rhombohedral In<sub>3</sub>Pt<sub>2</sub>Mg (No. 160) by GGA-PBE → formation energy -0.5 eV per atom
rhombohedral ScIn<sub>3</sub>O<sub>6</sub> (No. 146), strained +3% in shear between [1-100] and [11-20] by SevenNet-0 (machine-learned potential) → energy relative to the unstrained cell 2.081 meV/atom, shear stress 1.715 GPa
ScAlO3 (I4/mcm) by r²SCAN → volume 9 Å³ per atom; vs lab value: ScAlO3 (Pnma): volume 9.30 Å³/atom (diffraction)
orthorhombic CuInO (No. 67) by GGA-PBE (remark: doubtful: the average over energy may be far from the value at the Fermi level itself, and can even change the other way) → density of states within about 0.4 eV of the Fermi level 0.155 states/eV per atom
monoclinic Zr<sub>4</sub>HfC<sub>2</sub>N<sub>3</sub> (No. 8) by PET-MAD-S 1.6 (machine-learned potential) → formation energy -1.7 eV per atom
trigonal Ge<sub>2</sub>Sb<sub>2</sub>S<sub>5</sub> (No. 164) by HSEsol → calculated smallest direct gap 0.647 eV
CaMg2Bi2 (P-3m1) by GW (G0W0 from PBEsol) → calculated smallest direct gap 1.029 eV
trigonal AgLi<sub>2</sub>HF<sub>2</sub> (No. 164) by GGA-PBEsol → formation energy -1.4 eV per atom